Computed values

triclinic BiRuO5 in P-1 was studied in r2SCAN+rVV10, where its density equals 6.87 g/cm³, its energy above competing phases equals 115 meV/atom, its cohesive energy equals 4.32 eV/atom and its states at Fermi level equals 0.08 per eV per atom.

Within r2SCAN+U, monoclinic Cr2NbO6 in P2_1/c is found to have a density of 5.20 g/cm³, an energy above competing phases of 12 meV/atom and a states at Fermi level of 0.10 per eV per atom.

rhombohedral Ti15CrC8 in R3m was studied in GGA-PBEsol, where its formation energy equals -0.66 eV/atom.

Within r²SCAN, Sr2ZrReO6 in I4/m is found to have a largest atomic moment of 1.34 μB, a magnetisation of 0.00 T and a lead of parallel spins over the best other order of -101 meV per magnetic atom.

hexagonal indium monotelluride in P6_3/mmc was studied in a learned potential, on a structure that the potential relaxed and DFT didn't, where its volume by a learned potential, on a structure that it relaxed and DFT didn't equals 34.75 Å³ per atom, its formation energy by a learned potential, on a structure that it relaxed and DFT didn't equals -0.415 eV per atom and its energy above rivals by a learned potential, on a structure that it relaxed and DFT didn't equals -31 meV per atom. When InTe (Fm-3m) is measured, the volume is 29.22 Å³/atom (diffraction). When InTe (I4/mcm) is measured, the formation enthalpy is -17.2 kcal/mol (298 K).

Within r2SCAN+rVV10, tetragonal K4NaBi11Fe12O38 in I-4m2 is found to have a density of 6.54 g/cm³, an energy above competing phases of 103 meV/atom and a cohesive energy of 4.51 eV/atom.

tetragonal Tl10Se4S in P4/n was studied in HSE06+D3, where its calculated least direct gap equals 0.37 eV and its density equals 9.04 g/cm³.

orthorhombic bismuth oxide in P2_12_12_1 was studied in a learned potential, harmonic, on a structure that the potential relaxed and DFT didn't, where its lowest optical phonon at Γ (negative if imaginary) by a learned potential equals 26 cm⁻¹, its highest phonon at Γ without the LO shift by a learned potential equals 599 cm⁻¹, its lowest phonon among the waves that double the cell (negative if imaginary) by a learned potential equals 16 cm⁻¹, its most imaginary phonon (negative, or 0 if there is none) by a learned potential equals 0 cm⁻¹, its top of the phonon spectrum by a learned potential equals 626 cm⁻¹ and its mean phonon frequency by a learned potential equals 235 cm⁻¹.

Within r²SCAN, orthorhombic Ca2NiSi3 in Fmmm is found to have a volume of 19.9 Å³/atom.

hexagonal Al2NbO5 in P6_3/mmc was studied in r²SCAN, where its calculated band gap equals 0.00 eV.

Within PBEsol+DMFT at 600 K with a fixed double counting, orthorhombic ScNi2Pd4 in Cmmm (double counting: fixed, bands: pbesol, kelvin: 600) is found to have a magnetic ions' share of the states at the poorer edge of the gap by DMFT, taken as 0 if there is no gap or a wide band sets it of 0.00 %.

tetragonal NaAgSe in P4/nmm was studied in r²SCAN, where its volume equals 21.7 Å³/atom.